{"formula": "ZrHfN2", "sg": "No. 123", "xc": "revPBE", "average DOS within approximately ±0.2 eV of the Fermi level [states/eV per atom]": 0.301, "average Fermi velocity [10⁵ m/s]": 10.38}
{"formula": "BiVSe4", "sg": "No. 187", "case": "biaxially strained by +1% in the (0001) plane", "xc": "AM05", "average DOS within approximately ±0.2 eV of the Fermi level [states/eV per atom]": 0.581, "spin polarisation in the vicinity of the Fermi level [%]": -16.70, "maximum atom-resolved spin moment [μ_B]": 1.006}
{"formula": "MnCoGe", "sg": "No. 194", "xc": "GGA-PBEsol", "total magnetic moment per atom [μ_B/atom]": 0.95, "experiment": "saturation moment per atom 0.9 μB (Ni2In type)"}
{"formula": "SrZn2P2", "sg": "P-3m1", "xc": "PBE+rVV10L", "computed smallest direct gap [eV]": 0.867, "experiment": "smallest direct gap 1.89 eV (powder, diffuse reflectance)"}
{"formula": "In3GaP4", "sg": "No. 215", "case": "uniaxial [110] strain of -2%", "xc": "GGA-PBE", "cell volume per atom [A^3/atom]": 24.7}
{"formula": "zinc-blende ZnS", "sg": "No. 216", "case": "uniaxial [111] strain of +2%", "xc": "GGA-PBEsol", "computed bandgap [eV]": 1.98, "experiment": "unstrained ZnS (zinc blende, F-43m): band gap 3.68 eV (direct, bulk)"}
{"formula": "SnCdSe2", "sg": "R3m", "xc": "GGA-PBEsol", "cell volume per atom [A^3/atom]": 28.5}
{"formula": "VFeSb", "sg": "F-43m", "case": "on the lattice of NbFeSb", "xc": "WC", "maximum atom-resolved spin moment [μ_B]": 0.002, "Poisson's ratio from the Hill-averaged bulk and shear moduli": 0.332, "polycrystalline longitudinal sound velocity [km/s]": 4.876, "transverse elastic wave velocity in the polycrystal [km/s]": 2.444, "Debye characteristic temperature from elastic data [K]": 316.7}
{"formula": "ThCr2Si2-type LaCo2P2", "xc": "GGA-PBE", "average DOS within approximately ±0.2 eV of the Fermi level [states/eV per atom]": 0.689, "spin polarisation in the vicinity of the Fermi level [%]": 41.59, "maximum atom-resolved spin moment [μ_B]": 0.427, "experiment": "ordered moment 0.46 μB (single crystal, for Co, 2 K, spontaneous magnetisation per Co)"}
{"formula": "ScTaCl8", "sg": "No. 3", "xc": "HSE06 hybrid DFT", "computed bandgap [eV]": 3.16}
{"formula": "LuBiAl2O6", "sg": "No. 123", "case": "5 GPa", "xc": "HSE06@PBE", "computed smallest direct gap [eV]": 4.668}
{"formula": "HfZr3O8", "sg": "P-4m2", "case": "-1.6% uniaxial strain along [001]", "xc": "GGA-PBE", "strain-induced change in total energy [meV per atom]": 2.582, "uniaxial stress (tension positive) [GPa]": -4.426}
{"formula": "Sc2GaAl2N5", "sg": "No. 12", "case": "lattice fixed to that of Sc2InAl2N5", "xc": "PW91", "computed smallest direct gap [eV]": 1.616}
{"formula": "La2ScAlO6", "sg": "P4/mmm", "case": "at 2 GPa", "xc": "mBJ", "remark": "doubtful", "direction-averaged hole mass mh (harmonic mean) [m_e]": 0.857}
{"formula": "nickelous oxide", "sg": "No. 131", "xc": "GGA-PBE", "remark": "without LO-TO splitting", "top zone-centre optical mode [cm⁻¹]": 643, "experiment": "NiO (R-3m): highest zone-centre phonon 398.6 cm⁻¹ (295 K, infrared reflectivity)"}
{"formula": "Sr2Ca2Ni3F14", "sg": "No. 189", "xc": "r2SCAN meta-GGA", "total magnetic moment per atom [μ_B/atom]": 0.10}
{"formula": "SiSn", "sg": "No. 9", "xc": "DFT-LDA", "cell volume per atom [A^3/atom]": 25.5}
{"formula": "HfZr3N4", "sg": "No. 166", "xc": "PET-MAD-S 1.6 (machine-learned potential)", "incompressibility [GPa]": 211}
{"formula": "CaCuP", "sg": "No. 194", "case": "uniaxially strained by +3% along [0001], zero transverse strain", "xc": "rev-vdW-DF2", "average DOS within approximately ±0.2 eV of the Fermi level [states/eV per atom]": 0.184}
{"formula": "Si2GeO6", "sg": "No. 5", "xc": "r2SCAN meta-GGA", "unit-cell parameter a [Å]": 8.650, "length of lattice vector b [Å]": 4.903, "unit cell dimension c [Å]": 5.495, "volumetric mass density [g cm⁻³]": 3.204, "mean nearest-neighbor separation [Å]": 1.631, "β (conventional cell) [°]": 90.57}
{"formula": "NiCu2Al2", "sg": "R3m", "xc": "SevenNet-l3i5 (machine-learned potential)", "remark": "without LO-TO splitting", "top zone-centre optical mode [cm⁻¹]": 391}
{"formula": "Pt2Al3", "sg": "No. 164", "case": "8 GPa", "xc": "PET-OMat-S (machine-learned potential)", "cell volume per atom [A^3/atom]": 15.5}
{"formula": "BaCaHf2O6", "sg": "No. 123", "xc": "DFT-LDA", "remark": "without LO-TO splitting", "top zone-centre optical mode [cm⁻¹]": 843}
{"formula": "Pt4Pd2GeSi2", "sg": "No. 71", "case": "uniaxial [010] strain of +3%", "xc": "MS2", "computed bandgap [eV]": 0.00}
{"formula": "GeTaCSn", "sg": "Pmm2", "case": "at 15 GPa", "xc": "GGA-PBE", "longest Ta bond length in the first coordination shell [Å]": 2.025, "volume strain εV [%]": -12.80}
{"formula": "MoAl12", "sg": "No. 204", "xc": "GGA-PBE", "average DOS within approximately ±0.4 eV of the Fermi level [states/eV per atom]": 0.326}
{"formula": "Na2AgSbO4", "sg": "No. 187", "xc": "PBE+D4", "remark": "doubtful: it includes the strain energy of another functional's geometry", "ΔHf [eV per atom]": -1.06}
{"formula": "SnSi3Ge4", "sg": "No. 115", "case": "uniaxial [001] strain of +1.6%", "xc": "GGA-PBE", "remark": "doubtful: the gap is so narrow that the bands may be inverted", "direction-averaged hole mass mh (harmonic mean) [m_e]": 0.058}
{"formula": "MgSrO4", "sg": "No. 97", "xc": "GGA-PBEsol", "remark": "without LO-TO splitting", "top zone-centre optical mode [cm⁻¹]": 886}
{"formula": "WMoS4", "sg": "No. 187", "case": "biaxially strained by -1.5% in the (0001) plane", "xc": "PBE+D3(BJ)", "cell volume per atom [A^3/atom]": 16.9}
{"formula": "Mg3P", "sg": "No. 221", "xc": "r2SCAN meta-GGA", "computed bandgap [eV]": 0.00}
{"formula": "Mg3GeO4", "sg": "Cm", "xc": "GLLB-SC", "CBM effective mass [m_e]": 0.56}